crystal  space group  case  theory  remark  mean atomic volume [Å^3/atom]  experiment
Z-phase NbCrN  -  -  MACE-MPA-0 (machine-learned potential)  -  11.3  volume = 11.36 Å³/atom (diffraction)
Pt2NiGe2  Amm2  at 2.5 GPa  PBE  -  15.3  -
CdAs<sub>2</sub>  #98  -  r²SCAN  -  25.3  -
pentlandite Co<sub>9</sub>S<sub>8</sub>  -  ε<sub>biax</sub> = +1.5% in the (110) plane  MACE-MPA-0 (machine-learned potential)  -  14.1  unstrained Co9S8 (Fm-3m): volume = 14.39 Å³/atom (diffraction)
CsCl-type LiPd  -  -  WC  -  12.8  volume = 13.19 Å³/atom (diffraction)
BaSrCd<sub>4</sub>As<sub>4</sub>  #164  at 2 gigapascals  r²SCAN  -  25.9  -
Sn2GeSiO8  Pm  +0.5% biaxial strain in the (001) plane  PBE  -  10.7  -
In5AlP5As  P3m1  +0.8% uniaxial strain along [1-100]  PBEsol  -  25.0  -
Ge<sub>5</sub>Sn  #119  uniaxial [001] strain of +0.75%  LDA  -  24.5  -
GeSi<sub>3</sub>O<sub>8</sub>  #65  -  r²SCAN+rVV10  -  8.1  -
VCuI<sub>2</sub>F  #10  -  PET-OMat-S (machine-learned potential)  -  25.2  -
MnPtNi<sub>2</sub>  #47  uniaxial [001] strain of +0.5%  PET-OMat-S (machine-learned potential)  -  12.7  -
Au<sub>3</sub>CuIn<sub>2</sub>  #187  at 12 gigapascals  SevenNet-0 (machine-learned potential)  -  16.9  -
MgCdHF<sub>3</sub>  #63  at 12 gigapascals  PET-OMat-S (machine-learned potential)  -  11.4  -
MgCoO<sub>2</sub>  #160  -  PET-OMat-S (machine-learned potential)  not the ground state  12.3  -
InGaAs<sub>2</sub>  #39  uniaxial [001] strain of -0.5%  revPBE  -  27.8  -